PET-OMat-S (machine-learned potential) run on TbAg2Ga (space group Fm-3m), -2.4% uniaxial strain along [001] finished: volume = 20.0 Å³ per atom
SevenNet-l3i5 (machine-learned potential) run on rhombohedral ordered AlP0.5As0.5 (space group R3m) finished: volume = 22.0 Å³ per atom
DFT-PBE run on normal spinel TiMg2O4, pressurized to 5 GPa finished: volume = 10.5 Å³ per atom
DFT-PBE run on hexagonal MoVN2 (space group P6_3/mmc), (0001) biaxial strain, ε = +0.8% finished: volume = 9.5 Å³ per atom
SevenNet-0 (machine-learned potential) run on tetragonal PtCoW8Si2 (space group P422) finished: volume = 14.9 Å³ per atom
DFT-PBEsol run on Ni4SiGe3 (space group Pm) finished: volume = 12.8 Å³ per atom
PET-OMat-S (machine-learned potential) run on orthorhombic NiPdGe2 (space group Pmc2_1) finished: volume = 15.1 Å³ per atom
PBE+U run on cubic Cd4Ni13Gd6 (space group Im-3m) finished: volume = 17.1 Å³ per atom
MACE-MPA-0 (machine-learned potential) run on InGaMgO4 (space group R3m) finished: volume = 12.1 Å³ per atom
GFN1-xTB (tight binding) run on corundum-type Ga2O3, uniaxially strained by +1.5% along [1-100] finished: volume = 10.5 Å³ per atom [measured: unstrained Ga2O3 (C2/m): volume 10.44 Å³/atom (273 K, diffraction)]
SevenNet-l3i5 (machine-learned potential) run on rhombohedral NiCoGe2Si2 (space group R-3m) finished: volume = 13.9 Å³ per atom
rev-vdW-DF2 run on tetragonal SnCdO2 (space group P4mm) finished: volume = 17.4 Å³ per atom